CaZnSn (P63mc): theory against experiment

Lattice constant c: calculated: DFT-r2SCAN 7.577 Å | lab: 7.643 Å; 7.628 Å (diffraction)
Lattice constant a: calculated: DFT-r2SCAN 4.644 Å | lab: 4.655 Å (diffraction)
Volume: calculated: PET-OMAD-S (machine-learned potential) 22.77 Å³/atom; MS2 23.18 Å³/atom; DFT (LDA) 21.86 Å³/atom; PET-MAD-S 1.6 (machine-learned potential) 23.68 Å³/atom; DFT-HSE06 23.94 Å³/atom; OFR2 22.86 Å³/atom; DFT-PBE 24.13 Å³/atom; r²SCAN+rVV10 23.22 Å³/atom; DFT-PBEsol 22.82 Å³/atom; DFT-r2SCAN 23.59 Å³/atom | lab: 23.86 Å³/atom (diffraction)